## Ni3CuAl3 [R3m]
HSE06 hybrid DFT results
theoretical bandgap energy: 0.00 eV

## HfZrCuSi4 [Cmcm], (001) facet, 3.7 Å film
HSE06 hybrid DFT results
theoretical bandgap energy: 0.00 eV

## BaScAu [P4/nmm], (101) facet, 12.1 Å film
HSE06 hybrid DFT results
theoretical bandgap energy: 0.00 eV

## LaNb2Al4 [I4/mmm], (100) facet, 7.0 Å film
r2SCAN meta-GGA results
theoretical bandgap energy: 0.00 eV

## gadolinium niobate (GdNbO4) [C2/c], (010) facet, 5.5 Å film
HISS results
theoretical bandgap energy: 6.31 eV
expt.: bulk GdNbO4 (monoclinic fergusonite, C2/c): band gap = 4.93 eV (powder, UV-vis diffuse reflectance)

## RbKMnF6 [F-43m], (110) surface, 11.8 Å film
HSE06 hybrid DFT results
theoretical bandgap energy: 5.58 eV

## Mg2Cd3SeTe4 [R3m], (11-20) surface, 6.8 Å film
DFT-LDA results
theoretical bandgap energy: 1.76 eV

## Pd2NiAu [R-3m]
HSE12s results
theoretical bandgap energy: 0.00 eV